crystal  space group  system  theory  result  expt.
orthorhombic Al₂Cu₂NiRh₃  Fmm2  -  PBEsol  mass density 8.973 g/cm3; average nearest-neighbor distance 2.557 angstrom; cell length a 5.342 angstrom; lattice parameter b 7.318 angstrom; unit cell dimension c 10.38 angstrom; average distance from Ni to its 12 nearest neighbors 2.617 angstrom  -
tetragonal BFe₂ (101)  -  8.0 Å thick film  PBEsol  average nearest-neighbor distance 2.071 angstrom; film thickness measured between the outermost atomic centers 6.821 angstrom; shortest interatomic distance 1.993 angstrom  -
Si  -  -  LDA  volume 19.8 Å3/atom  volume 20.02 Å³/atom (298 K, diffraction)
tetragonal Au₂InSbSn₂  P-4m2  neutral antisite Sn on the Sb sublattice (Sn_Sb), periodic cell with 24 atoms  PBEsol  DOS within ~0.4 eV of E_F 0.407 states/eV per atom  -